Computed values

Q: What does PBE+D3 give for orthorhombic zinc monoantimonide?
A: The modulus of elasticity in shear (isotropic) is 30.6 GPa, the effective isotropic Young modulus Y is 77.5 GPa, the isotropic Poisson's ratio is 0.268, the second-order elastic constant C11 is 94.2 GPa, the second-order elastic constant C12 is 34.6 GPa and the second-order elastic constant C13 is 35.2 GPa.
In the lab, it shows a shear modulus of 32.2 GPa (at 300 K, from ultrasonic elastic constants), a Young's modulus of 80.6 GPa (single crystal, 300 K, Hill average of ultrasonic elastic constants) and a Poisson's ratio of 0.253 (single crystal, 300 K, Hill average of ultrasonic elastic constants).

Q: What does vdW-DF2 give for β-sodium ferrite?
A: The V/N is 14.2 Å^3/atom.
In experiments on NaFeO2 (Pna21), the volume is 13.60 Å³/atom (diffraction).

Q: What does optB86b-vdW give for orthorhombic LaGaO3 (Pnma)?
A: The second-order elastic constant C33 is 290 GPa, the second-order elastic constant C44 is 93.1 GPa and the second-order elastic constant C66 is 96.2 GPa.

Task: estimate the BLYP result for ottemannite tin sesquisulfide (Pnma, No. 62) (remark: it relaxed far from the starting structure).
Answer: V/N 39.5 Å^3/atom
In the lab, Sn2S3 (Pnma) shows a volume of 23.28 Å³/atom (diffraction).

Task: estimate the revPBE+D3 result for iridarsenite (IrAs2) (P21/c).
Answer: ΔHf -0.49 eV atom⁻¹

Task: estimate the rVV10 result for LBO (lithium triborate).
Answer: ΔHf -2.54 eV atom⁻¹
As measured, LiB3O5 (Pna21) has a formation enthalpy of -2335.9 kJ/mol, or -2.69 eV/atom (orthorhombic, 298 K).

Task: estimate the HSE06 result for Cr3Si-type trimolybdenum silicide.
Answer: a 4.856 angstrom
In the lab, it shows a = 4.886 Å (diffraction).

Q: What does HSEsol give for full-Heusler Co2TiGa?
A: The site-resolved spin magnetic moment of Co is 1.53 Bohr magnetons.

Task: estimate the revPBE+D3 result for D019 lanthanum trialuminide.
Answer: a 6.551 angstrom and c-axis lattice parameter 4.549 angstrom
Measurements on LaAl3 (P63/mmc) find a = 6.667, c = 4.616 Å (Ni3Sn type, X-ray powder diffraction).

Task: estimate the BLYP result for LiMgVO4 (Cmcm) (remark: of the electrons alone, at long wavelengths).
Answer: refraction index 1.87 and optical anisotropy Δn 0.0240

Task: estimate the r2SCANh result for neodymium gallate (Pnma, No. 62).
Answer: ω_max(Γ) with LO-TO splitting 712 1/cm

Task: estimate the HSE06, corrected for spin-orbit coupling result for MgAgAs-type hafnium nickel tin.
Answer: theoretical minimum direct band gap 1.23 eV

Q: What does r2SCAN0 give for L21 Ni2NbAl?
A: The magnetic moment is 0.03 μB per atom.

Task: estimate the PBE+D3 result for antifluorite sodium sulfide.
Answer: second-order elastic constant C33 57.6 GPa, second-order elastic constant C44 19.1 GPa and second-order elastic constant C66 19.1 GPa
Experimentally, it has a C44 of 21.3 GPa (antifluorite).

Q: What does LAK give for In(OH)3 (R-3)?
A: The V/N is 9.3 Å^3/atom.

Task: estimate the r2SCAN+D4 result for lutetium nickel borocarbide (I4/mmm, No. 139).
Answer: sound velocity, longitudinal 6.07 km/s, transverse sound velocity vt 3.13 km/s and T_Debye 472 K
Experimentally, LuNi2B2C (I4/mmm) has a Debye temperature of 360 K (calorimetric, specific heat).

Task: estimate the revPBE result for Eu2W3O12 (C2/c).
Answer: ΔHf -2.31 eV atom⁻¹

Task: estimate the AM05 result for BaFe2Se3 (Pnma, No. 62).
Answer: V/N 22.8 Å^3/atom
As measured, it has a volume of 25.21 Å³/atom (300 K, diffraction).

Q: What does PBE0 give for rock-salt potassium chloride?
A: The a is 6.340 angstrom.
Experiment gives it a = 6.295 Å.

Task: estimate the LAK result for NaSmP2S6 (P2_1/c, No. 14).
Answer: ΔHf -1.10 eV atom⁻¹

Q: What does r2SCAN+D4 give for antifluorite sodium telluride?
A: The a is 7.260 angstrom.
As measured, it has a = 7.314 Å (antifluorite).

Q: What does HSE06 give for cubic cesium sodium iron chloride (remark: in its own antiferromagnetic order)?
A: The magnetic moment is 0.00 μB per atom.

Task: estimate the PBE result for calcium titanium silicate (C2/c, No. 15).
Answer: theoretical energy gap 2.98 eV

Task: estimate the r2SCAN0 result for Ga2Sn2S5 (Pna2_1, No. 33) (based on the r2SCAN crystal structure).
Answer: theoretical minimum direct band gap 3.22 eV

Task: estimate the revPBE+D3 result for mercuric chloride (Pnma, No. 62).
Answer: theoretical minimum direct band gap 2.85 eV
When it is measured, the band gap is 4.4 eV.

Q: What does r2SCAN+D3 give for Ba3Dy2P4S16 (Pbcn)?
A: The ΔHf is -1.40 eV atom⁻¹.

Q: What does B3LYP give for CrCl2 (Pnnm)?
A: The ΔHf is -1.51 eV atom⁻¹.
When it is measured, the formation enthalpy is -94.56 kcal/mol (298 K).

Task: estimate the r2SCAN result for B1 sodium fluoride.
Answer: a 4.594 angstrom
In experiments on it, a = 4.634 Å (powder, X-ray diffraction).

Q: What does r2SCAN+rVV10 give for manganese orthosilicate (Pnma, No. 62)?
A: The sound velocity, longitudinal is 6.95 km/s, the transverse sound velocity vt is 3.51 km/s and the T_Debye is 518 K.
As measured, Mn2SiO4 (Pnma) has a longitudinal speed of sound of 6.99 km/s (300 K, isotropic average, from elastic constants), a transverse speed of sound of 3.636 km/s (olivine, single crystal, 298 K, Hill average of single-crystal constants, resonance) and a Debye temperature of 535 K (300 K, from elastic constants, derived from measured elastic moduli at T).

Q: What does PBEsol give for lutetium manganite (P6_3cm, No. 185)?
A: The incompressibility is 173 GPa.

Q: What does PBE0 give for Mn4Nb2O9 (P-3c1, No. 165)?
A: The site-resolved spin magnetic moment of Mn is 4.22 Bohr magnetons.
Experiment gives it an ordered moment of 5 μB (ordered corundum, for Mn).

Task: estimate the B3LYP result for Ba3GeS5 (Pnma, No. 62).
Answer: theoretical minimum direct band gap 3.56 eV
Experimentally, Ba3GeS5 (Pnma) has a band gap of 3.0 eV (orthorhombic, single crystal).